Calculated properties

Si₂CGe (P3m1, trigonal) by DFT (PBE) → mean atomic volume 15.5 Å³/atom
tin arsenide Sn₃As₂ (Pn3̄m, cubic) by PET-OMat-S (machine-learned potential) → mean atomic volume 31.6 Å³/atom
L10 FeNi (P4/mmm, tetragonal), biaxially strained by +2% in the (001) plane by PET-OMat-S (machine-learned potential) → mean atomic volume 11.4 Å³/atom; vs observed: unstrained FeNi (P4/mmm): volume = 11.49 Å³/atom (diffraction)
scandium aluminum indium nitride Sc₃AlIn₂N₆ (P31m, trigonal) by DFT (PBEsol) → mean atomic volume 13.8 Å³/atom
tungsten zirconium sulfide WZrS₄ (P6̄m2, hexagonal) by DFT-LDA → mean atomic volume 18.8 Å³/atom
CoB (Cmcm), +2.4% uniaxial strain along [100] by DFT-LDA → mean atomic volume 7.5 Å³/atom; vs observed: unstrained CoB (Pnma): volume = 7.86 Å³/atom (diffraction)
HgZnS2 (P63mc) by DFT (PBEsol) → mean atomic volume 22.2 Å³/atom
magnesium cobalt oxide MgCoO₃ (R3̄, rhombohedral) by SevenNet-0 (machine-learned potential) → mean atomic volume 9.7 Å³/atom
zinc indium gallium oxide Zn₃InGaO₆ (R3m, rhombohedral), under 5 GPa by DFT (PBE) → mean atomic volume 11.8 Å³/atom
B2 MgSc (Pm-3m), +1.6% uniaxial strain along [110] by DFT (PBE) → mean atomic volume 23.5 Å³/atom
K3NaCr2O8 (P-3m1), at 3 GPa by r2SCAN meta-GGA → mean atomic volume 14.6 Å³/atom; vs observed: K3NaCr2O8 (P-3m1) at ambient pressure: volume = 15.96 Å³/atom (diffraction)
rhombohedral bismuth ferrite (R3c, rhombohedral), biaxially strained by -2.25% in the (0001) plane by DFT (PBE) → mean atomic volume 12.4 Å³/atom; vs observed: unstrained BiFeO3 (R3c): volume = 12.48 Å³/atom (diffraction)
SnGe₃S₄ (C2/m, monoclinic), biaxially strained by -3% in the (001) plane by r2SCAN meta-GGA → mean atomic volume 20.4 Å³/atom
PtPd2 (I4/mmm), +2% uniaxial strain along [100] by DFT (PBE) → mean atomic volume 15.4 Å³/atom
SiSn (Cm), -0.75% biaxial strain in the (001) plane by r2SCAN meta-GGA → mean atomic volume 26.6 Å³/atom
Ni₂AsI (R3m, rhombohedral), under 2 GPa by DFT (PBE) → mean atomic volume 20.9 Å³/atom